{"formula": "MgCd₄ZnTe₆", "sg": "Cm, no. 8", "case": "under biaxial strain of -0.5% in the (001) plane", "xc": "LDA", "computed energy band gap [eV]": 0.8}
{"formula": "wurtzite CdS", "sg": "P63mc", "case": "at 4 GPa", "xc": "GW (G0W0 from PBE)", "computed energy band gap [eV]": 2.1, "experiment": "CdS (hexagonal, P63mc) at ambient pressure: band gap = 2.42 eV"}
{"formula": "ScAlBN₃", "sg": "P3m1, no. 156", "case": "constrained to the GaAlBN₃ lattice", "xc": "GW (G0W0 from PBE)", "computed energy band gap [eV]": 3.9}
{"formula": "MgZnSiGeO₆", "sg": "R3, no. 146", "case": "under biaxial strain of -1.5% in the (0001) plane", "xc": "HSE06", "computed energy band gap [eV]": 5.5}
{"formula": "δ-zinc(II) chloride", "case": "-2.4% [010] uniaxial strain, lateral dimensions fixed", "xc": "PBEsol", "computed energy band gap [eV]": 4.0}
{"formula": "Pb₂SiGeN₄", "sg": "P3m1, no. 156", "case": "biaxially strained by +2% in the (0001) plane, cell otherwise fixed", "xc": "HSE06@PBE", "computed energy band gap [eV]": 1.3}
{"formula": "InGa5Sc2N8", "sg": "P-42m", "xc": "LDA", "computed energy band gap [eV]": 2.1}
{"formula": "Ag₅CuSn₂", "sg": "P2₁/m, no. 11", "case": "under uniaxial strain of +2.4% in the [001] direction", "xc": "PBE", "computed energy band gap [eV]": 0.0}
{"formula": "D023 zirconium trialuminide", "sg": "I4/mmm, no. 139", "case": "under biaxial strain of +3% in the (001) plane", "xc": "TPSS", "computed energy band gap [eV]": 0.0, "experiment": "unstrained ZrAl3 (tetragonal, I4/mmm): band gap = 0 eV (a metal, no gap)"}
{"formula": "MgHg3Ge2Se8", "sg": "C2", "xc": "HSE06@PBE", "computed energy band gap [eV]": 1.2}
{"formula": "Hf₂ZrTiSi₄", "sg": "Pm, no. 6", "case": "under biaxial strain of +0.75% in the (100) plane", "xc": "PBE", "computed energy band gap [eV]": 0.0}
{"formula": "wurtzite boron nitride", "xc": "HSEsol", "computed energy band gap [eV]": 6.4, "experiment": "BN (hexagonal, P63/mmc): band gap = 6.4 eV (approximate)"}
{"formula": "wurtzite aluminium antimonide", "case": "biaxially strained by +2.4% in the (0001) plane, cell otherwise fixed", "xc": "GW (G0W0 from LDA)", "computed energy band gap [eV]": 0.9, "experiment": "unstrained AlSb (F-43m): band gap = 1.65 eV (indirect)"}
{"formula": "barium iron tantalate", "sg": "P4/mmm, no. 123", "xc": "MS2", "remark": "not the ground state", "computed energy band gap [eV]": 0.0}
{"formula": "1T-hafnium(IV) selenide", "sg": "P3̄m1, no. 164", "xc": "PW91", "computed energy band gap [eV]": 0.2, "experiment": "band gap = 1.13 eV (n-type)"}
{"formula": "TlAu₃S₂", "sg": "C2/m, no. 12", "case": "constrained to the KAu₃S₂ lattice", "xc": "r2SCAN", "computed energy band gap [eV]": 1.1}
{"formula": "MoSnS₂Te₂", "sg": "P6̄m2, no. 187", "xc": "LDA", "computed energy band gap [eV]": 0.0}
{"formula": "HfZrNb2O8", "sg": "Amm2", "case": "-1% biaxial strain in the (001) plane", "xc": "PBEsol", "computed energy band gap [eV]": 0.0}
{"formula": "rock-salt LaAs", "sg": "Fm-3m", "case": "-3% biaxial strain in the (001) plane, other dimensions held", "xc": "PBEsol", "computed energy band gap [eV]": 0.0}
{"formula": "Sc₂BiFeO₆", "sg": "R3, no. 146", "case": "under biaxial strain of +3% in the (112̄0) plane", "xc": "PBEsol", "computed energy band gap [eV]": 0.8}
{"formula": "InS", "case": "sheet, -1.6% uniaxial strain in its plane, at right angles to a shortest lattice vector", "xc": "PBEsol+D3(BJ)", "computed energy band gap [eV]": 1.7}
{"formula": "LuAsSe₂Te₂", "sg": "P6̄m2, no. 187", "xc": "r2SCAN", "computed energy band gap [eV]": 0.0}
{"formula": "LaY₂GaO₆", "sg": "P3m1, no. 156", "xc": "PBEsol", "computed energy band gap [eV]": 2.0}
{"formula": "NaAgH₂O₂", "sg": "P2₁2₁2, no. 18", "case": "+3% [100] uniaxial strain, lateral dimensions fixed", "xc": "PBE", "remark": "doubtful: the k-points may have missed a band edge, or a crossing of bands", "computed energy band gap [eV]": 1.4}
{"formula": "trigonal Te", "sg": "P3121", "xc": "r2SCAN+D3(BJ)", "computed energy band gap [eV]": 0.3, "experiment": "band gap = 0.33 eV"}
{"formula": "PtAuNi₂Si₂", "sg": "P3m1, no. 156", "xc": "rSCAN", "computed energy band gap [eV]": 0.0}
{"formula": "RuB4", "sg": "Pnnm", "case": "at 4 GPa", "xc": "r2SCAN", "computed energy band gap [eV]": 0.0}
{"formula": "willemite-II Si3N4", "sg": "I-43d", "case": "at 6 GPa", "xc": "PBE0@PBE", "computed energy band gap [eV]": 6.3, "experiment": "Si3N4 (amorphous) at ambient pressure: band gap = 5.0 eV (approximate value)"}
{"formula": "Sn2Ge2Se5S3", "case": "sheet, -1.2% biaxial strain in its plane", "xc": "HSE06@PBE", "remark": "doubtful: the step to a band edge, which was taken from another method's bands, may not hold here", "computed energy band gap [eV]": 0.9}
{"formula": "cubic barium zirconium oxide", "case": "R3m starting geometry", "xc": "optB86b-vdW", "computed energy band gap [eV]": 3.2, "experiment": "band gap = 5.3 eV (cubic perovskite)"}
{"formula": "cuprite-type disilver oxide", "case": "under uniaxial strain of +0.8% in the [110] direction", "xc": "HSE03", "computed energy band gap [eV]": 0.9, "experiment": "unstrained Ag2O (Pn-3m): band gap = 1.4 eV"}
{"formula": "diindium trioxide", "sg": "Pnma, no. 62", "xc": "HSE06@PBE", "computed energy band gap [eV]": 1.5, "experiment": "In2O3 (cubic, Ia-3): band gap = 2.8 eV (direct)"}